crystal	symmetry	system	functional	remark	result	experiment
ZnHg₂PbTe₄	Amm2	-	PBE+D3(BJ)	doubtful: it includes the strain energy of another functional's geometry	energy relative to the Pmm2 order 31.73 meV/atom	-
Sr2PbZrO6	P4/mmm	-	GGA-PBEsol	without LO-TO splitting	top optical phonon 749 cm-1	-
HgCu₂Cd₂MgO₆	Cm	-	GGA-PBEsol	-	volume 14 Å³/atom	-
NiFeB	Fmmm	ε_biax = -1% in the (010) plane	MACE-MPA-0 (machine-learned potential)	-	energy relative to the unstrained cell 2.476 meV/atom; mean in-plane stress, positive in tension -4.493 GPa	-
Ti₂HfC₃	C2/m	-	GGA-PBE	-	density of states within about 0.4 eV of the Fermi level 0.163 states/eV per atom	-
Sn3GeO8	C2/m	-3% biaxial strain in the (001) plane	GGA-PBEsol	-	longest distance from Sn to its first shell of neighbours 2.083 Å; strain normal to the (001) plane 3.716 %	-
2H-silver	-	under uniaxial strain of -1% in the [0001] direction	GGA-PBE	-	lattice constant a 2.946 Å; lattice constant c 4.735 Å; density 10.07 g/cm³; mean distance to the nearest neighbour 2.915 Å; shortest distance from Ag to its first shell of neighbours 2.915 Å; longest distance from Ag to its first shell of neighbours 2.946 Å	unstrained Ag (Fm-3m): density = 10524 kg/m³ (293 K); unstrained Ag (P63/mmc): a = 2.93, c = 4.79 Å (diffraction)
IrPdGe	P4/nmm	-	SevenNet-l3i5 (machine-learned potential)	-	lowest optical phonon at the zone centre (negative if imaginary) 54.28 cm⁻¹	-